A15 Ta3Sn | PET-OMat-S (machine-learned potential) | V/N 18.8 Å^3/atom; vs observed: volume 18.36 Å³/atom (diffraction)
trigonal InAlPAs (P3m1, No. 156) | GFN1-xTB (tight binding) | V/N 23.6 Å^3/atom
Hg4SeTe3 (Fmm2) | PET-OMat-S (machine-learned potential) | V/N 35.3 Å^3/atom
PdNiGe2 (Pmn21) | MACE-MPA-0 (machine-learned potential) | V/N 15.2 Å^3/atom
argutite (germanium dioxide) | PBEsol | V/N 9.4 Å^3/atom; vs observed: volume 9.26 Å³/atom (diffraction)
B2 iron monoaluminide | SevenNet-l3i5 (machine-learned potential) | V/N 11.8 Å^3/atom; vs observed: volume 12.32 Å³/atom (diffraction)
chalcopyrite zinc germanium arsenide | PBE | V/N 23.5 Å^3/atom; vs observed: volume 22.40 Å³/atom (diffraction)
orthorhombic CdPdO2 (Pmna, No. 53) | PBE | V/N 14.6 Å^3/atom
orthorhombic TiV2WO10 (Pmn2_1, No. 31) | PET-OMat-S (machine-learned potential) | V/N 16.2 Å^3/atom
Mg3ZnO4 (Pm-3m) | MACE-MPA-0+D3(BJ) (machine-learned potential) | V/N 9.5 Å^3/atom
monoclinic PdNi3Si4 (Pm, No. 6) | r2SCAN | V/N 12.6 Å^3/atom
orthorhombic MgCdZn2O4 (Amm2, No. 38) | PET-MAD-S 1.6 (machine-learned potential) | V/N 13.4 Å^3/atom
orthorhombic Ga3As2Sb (Imm2, No. 44) | SevenNet-0 (machine-learned potential) | V/N 25.6 Å^3/atom
triclinic PdPt3Al3Ge (P1, No. 1) | MACE-MPA-0 (machine-learned potential) | V/N 14.9 Å^3/atom
orthorhombic BaF2 (Pnma) | PBEsol | V/N 17.5 Å^3/atom; vs observed: BaF2 (Fm-3m): volume 19.86 Å³/atom (diffraction)
tetragonal ordered InAs0.5P0.5 (P-4m2, No. 115) | optB88-vdW | V/N 28.3 Å^3/atom